First-principles data

PBEsol+U predicts that the cuprite Cu2O(111) surface (film thickness 9.8 Å) has an ionization potential of 5.3 eV. Experimentally, it has an ionisation energy of 5.78 eV ((111) face, 90 K, 6 eV laser photoemission).
GGA-PBEsol predicts that a neutral fluorine vacancy defect in Cs2MnF6 (#225) (36-atom supercell) has a mean radial displacement of the defect's first coordination shell (positive outward) of -0.026 Å and a maximum host-atom displacement Δr_max of 0.232 Å.
GGA-PBEsol gives the BaNCSCl(010) surface (#11) (film thickness 6.9 Å) a mean NN distance of 1.960 Å, a height difference between the highest and lowest nuclei in the film of 5.171 Å and a minimum distance between any two atoms of 1.184 Å.
DFT-LDA predicts that the (11-20) surface of CuPt-ordered GaAlAs2 (R3m) (8.0 Å film) has an E_vac − E_CBM of 4.4 eV.
DFT-LDA gives CuAlSnO4 (Imma) an enthalpy of formation of -1.8 eV atom⁻¹.
AM05 predicts that L12 Fe3Ni has a total magnetic moment per atom of 1.8 μB/atom.
r²SCAN predicts that SrCaRu2O6 (#121) has a density of states N(E) averaged over approximately E_F ± 0.4 eV of 0.291 states/eV per atom, a spin polarisation of the electronic states near the Fermi level of -81.26 % and a highest spin moment of any atom of 1.110 μB.
MACE-MPA-0 (machine-learned potential) gives ZrTiGe2O8 (Immm) an enthalpy of formation of -2.5 eV atom⁻¹.
HSE06@PBE predicts that the HfZrO4(010) surface (#11) (film thickness 5.4 Å) has a theoretical lowest direct bandgap of 4.931 eV.
HSE06@PBE predicts that a sheet of MgHgBr4 has an E_vac − E_CBM of 4.6 eV.
MACE-MPA-0+D3(BJ) (machine-learned potential) gives a 2D sheet of BiSbTe3 (#160) (2-layer slab) a cleavage energy E_cl of 0.5 J/m^2.
r²SCAN gives a neutral ruthenium-on-antimony antisite defect in Ru3Sb (#221) (32-atom supercell) a mean radial displacement of the defect's first coordination shell (positive outward) of -0.095 Å and a maximum host-atom displacement Δr_max of 0.095 Å.